Simulation summary

WTiGe2 (P4mm) / r2SCAN / average volume per atom 15.5 A^3/atom
zinc blende CdTe / PET-OMat-S+D3(BJ) (machine-learned potential) / average volume per atom 34.7 A^3/atom; vs measured: volume = 34.01 Å³/atom (diffraction)
ordered Mg0.5Zn0.5O (R3m), +0.75% (0001) biaxial strain / PBEsol on HSE06 bands + SOC / μn (directional avg., T = 300 K) 206.9 cm2/V·s / average in-plane electron mobility at room temperature (strain plane) 208.8 cm2/V·s / electron mobility perpendicular to the strained plane at room temperature 203.0 cm2/V·s
rock-salt TaC (Fm-3m) / SCAN / average volume per atom 11.0 A^3/atom; vs measured: volume = 11.04 Å³/atom (diffraction)
rock salt HfC, 8 GPa / PBEsol / density of states within about 0.2 eV of the Fermi energy 0.144 states/eV per atom / intraband plasma frequency ωp (isotropic average) 3.539 eV / product of resistivity and electron mean free path, averaged over directions 27.53 10⁻¹⁶ Ω m²
zinc blende SiC, uniaxial strain ε = -2.4% along [110] / PBE+D3(BJ) (remark: doubtful) / hole effective mass (harmonic mean over directions) 0.512 mₑ; vs measured: unstrained SiC (3C, F-43m): hole mass = 0.45 m_e
alpha-CaF2, under biaxial strain of +2% in the (111) plane, other dimensions fixed / GLLB-SC / average electron effective mass 0.62 mₑ
Pd2CaGe2 (I4/mmm) / PBEsol (remark: without LO-TO splitting) / highest Γ-point phonon frequency 235 cm⁻¹
PbCaLi2O4 (I-42m) / RPBE / average volume per atom 13.9 A^3/atom
MgS2 (Pa-3) / HSE06@PBE / computed VBM–CBM gap 3.53 eV
Cu2InSb (P-6m2) / optB88-vdW / density of states within about 0.2 eV of the Fermi energy 0.338 states/eV per atom / average vF 9.424 10⁵ m/s
ordered AlSb0.25P0.75 (P-43m) / PET-OMat-S (machine-learned potential) / ΔH_mix relative to AlP (F-43m) and AlSb (F-43m) 57.62 meV atom⁻¹
B2 TiRu (Pm-3m) / PBE / average volume per atom 14.6 A^3/atom; vs measured: volume = 14.42 Å³/atom (diffraction)
Al2GaBN4 (I-42m), +0.8% (100) biaxial strain / revTPSS / hole effective mass (harmonic mean over directions) 0.561 mₑ / energy relative to the unstrained structure 1.207 meV atom⁻¹ / average in-plane stress (tensile positive) 2.746 GPa
rock-salt BaS (Fm-3m), +2.4% biaxial strain in the (001) plane / PET-OMat-S+D3(BJ) (machine-learned potential) / lowest Γ-point phonon frequency excluding acoustic modes (imaginary reported as negative) 117.3 cm⁻¹ / directionally averaged lattice thermal conductivity κL at room temperature 4.661 W/(m K) / in-plane (⊥ c) lattice thermal conductivity at room temperature 4.171 W/(m K) / phonon thermal conductivity along the c-axis at room temperature 5.639 W/(m K) / orientation-averaged phonon thermal conductivity at room temperature for isotopically pure material 4.682 W/(m K)
PdTe2 (P-3m1), +0.8% biaxial strain in the (0001) plane / PBEsol / density of states within about 0.2 eV of the Fermi energy 0.467 states/eV per atom / average vF 6.971 10⁵ m/s / intraband plasma frequency ωp (isotropic average) 5.781 eV / unscreened plasma energy in the basal plane 6.009 eV / Drude plasma frequency for light polarized along c 5.295 eV / product of resistivity and electron mean free path, averaged over directions 12.40 10⁻¹⁶ Ω m²; vs measured: PdTe2 (P-3m1): plasma energy = 4.5 eV (roughly, in the basal plane, at a low temperature, from the optical conductivity's spectral weight, on a single crystal); unstrained PdTe2 (P-3m1): plasma energy = 4.5 eV (in the basal plane, 10 K, infrared reflectivity)
alpha-GeTe (R3m) / PBE / average volume per atom 29.4 A^3/atom; vs measured: GeTe (Fm-3m): volume = 27.16 Å³/atom (diffraction)
B19 TiPt (Pmma), on the lattice of MoPt / TPSS / density of states within about 0.2 eV of the Fermi energy 0.997 states/eV per atom / average vF 3.345 10⁵ m/s
IrRu (P4/mmm) / PBE / lowest Γ-point phonon frequency excluding acoustic modes (imaginary reported as negative) 148.2 cm⁻¹
OsO2 (P42/mnm) / r2SCAN (remark: doubtful: it includes the strain energy of another functional's geometry) / heat of formation -1.02 eV atom⁻¹; vs measured: formation enthalpy = -70.4 kcal/mol (298 K)
Cu3Pt (Pm-3m) / r2SCAN / density of states within about 0.2 eV of the Fermi energy 0.409 states/eV per atom / average vF 5.624 10⁵ m/s / intraband plasma frequency ωp (isotropic average) 6.798 eV / product of resistivity and electron mean free path, averaged over directions 8.816 10⁻¹⁶ Ω m²
HgPbO2 (R-3m), in the BaHgO2 lattice / PBEsol / mean NN distance 2.166 Å / mean distance between the lead site and the 6 closest atoms 2.658 Å
HfTaN2 (P-6m2) / r2SCAN / density of states within about 0.2 eV of the Fermi energy 0.317 states/eV per atom / average vF 5.003 10⁵ m/s / intraband plasma frequency ωp (isotropic average) 4.472 eV / unscreened plasma energy in the basal plane 3.655 eV / Drude plasma frequency for light polarized along c 5.769 eV / product of resistivity and electron mean free path, averaged over directions 13.46 10⁻¹⁶ Ω m²
MgHgS2 (P-4m2), -1% biaxial strain in the (001) plane / PBE / average volume per atom 24.8 A^3/atom
SiSn (P63mc), +0.75% biaxial strain in the (0001) plane / r2SCAN / a-axis lattice constant 4.270 Å / c-axis lattice parameter 6.972 Å / density 4.429 g/cm^3 / mean NN distance 2.614 Å / shortest Si–X distance (X in the first shell) 2.614 Å / longest Si–X distance (X = first-shell neighbor) 2.618 Å
Na3AgBr4 (Pm-3m) / PBE / Voigt–Reuss–Hill shear modulus 10.82 GPa / aggregate Young's modulus Y (VRH) 28.17 GPa / largest normal-mode wavenumber at the simulation cell's Brillouin-zone center 144.7 cm⁻¹ / ΔH_mix relative to AgBr (Fm-3m) and NaBr (Fm-3m) 0.946 meV atom⁻¹ / Poisson's ratio from the Hill-averaged bulk and shear moduli 0.302 / longitudinal sound speed in the polycrystalline material 3.136 km/s
Nb2WTa (Fm-3m) / LDA (remark: doubtful: it includes the strain energy of another functional's geometry) / heat of formation -0.02 eV atom⁻¹
GeSi2 (P3m1) / PBE0 / computed VBM–CBM gap 1.96 eV
ordered ZnS0.5Te0.5 (P3m1) / PBEsol / C33 121.2 GPa / C44 21.71 GPa / Poisson's ratio from the Hill-averaged bulk and shear moduli 0.308 / longitudinal sound speed in the polycrystalline material 4.323 km/s / polycrystalline transverse sound velocity 2.278 km/s / elastic-constant Debye temperature TD 265.0 K
Sc2Ni3S2 (R-3m) / MACE-MPA-0 (machine-learned potential) / C44 47.85 GPa / Poisson's ratio from the Hill-averaged bulk and shear moduli 0.287 / longitudinal sound speed in the polycrystalline material 5.276 km/s / polycrystalline transverse sound velocity 2.886 km/s / elastic-constant Debye temperature TD 387.5 K
MoTaCO (P3m1) / r2SCAN / heat of formation -0.86 eV atom⁻¹
Co2AgTa (P4/mmm) / PBE / lowest Γ-point phonon frequency excluding acoustic modes (imaginary reported as negative) 96.59 cm⁻¹